Calculated properties

Formula, Symmetry, Case, Theory, Remark, Result, experiment
BaAgBiS3, P21/m, -, HSE06, -, calculated band gap E_g 1.89 eV, -
Na2MnSnSe4, I-4, -, HSE06, doubtful: it relaxed to a cell whose proportions differ from the given one's by over 8%, net spin moment 0.00 μB per atom, -
Ta5Sn, Cmmm, -, OFR2, -, average DOS within approximately ±0.2 eV of the Fermi level 0.688 states/eV per atom, -
Rb4AuCl3, Pm-3m, cell parameters taken from K4AuCl3, HSE06, -, average nearest-neighbor distance 3.241 Å; avg. NN distance at the Rb site (6 neighbors) 3.241 Å, -
PSF3, Pmn21, at 0.5 GPa, PBEsol+D3, -, volume 15.9 Å³/atom, -
Ba4P2ClBr, P2/m, -, PBEsol, -, formation energy per atom -1.68 eV/atom, -
Ca4La4IrRu, I4/mmm, +0.5% biaxial strain in the (001) plane, mBEEF, -, average DOS within approximately ±0.2 eV of the Fermi level 0.782 states/eV per atom, -
Rb2CaZnF6, Fm-3m, -, r2SCAN+D3(BJ), doubtful, m_h* (harmonic average over directions) 2.120 m0, -
TlSeS, P21/c, -, r2SCAN, -, formation energy per atom -0.09 eV/atom, -
Cs2MgPbSe2S2, C2, -, HSE06, -, calculated band gap E_g 2.31 eV, -
Lu4PAsBiSb, P2/m, -, SOGGA, -, average DOS within approximately ±0.2 eV of the Fermi level 0.205 states/eV per atom, -
Cs2HgPo2, C2/m, +0.5% axial strain in the [001] direction, PBEsol, -, maximum first-shell Po–neighbour separation r_max 2.715 Å; average transverse strain -0.323 %, -
CaSn2, P-3m1, +1.5% axial strain in the [11-20] direction, LDA, -, volume 28.5 Å³/atom, -
rock-salt GaP, Fm-3m, -, r2SCAN, -, formation energy per atom -0.02 eV/atom, "GaP (F-43m): formation enthalpy -100 kJ/mol (298 K, thermochemical tables)"
RhSn, P63/mmc, -, BEEF-vdW, -, softest optical mode frequency at q = 0 (negative if unstable) 132.6 1/cm, -
pyrite FeS2, -, -, PET-MAD-S 1.6 (machine-learned potential), -, isotropic average of the lattice thermal conductivity tensor at 300 K 34.17 W m⁻¹ K⁻¹; average κ_L at 300 K (isotopically pure) 36.04 W m⁻¹ K⁻¹, "thermal conductivity 47.8 W/(m K) (single crystal, 295 K)"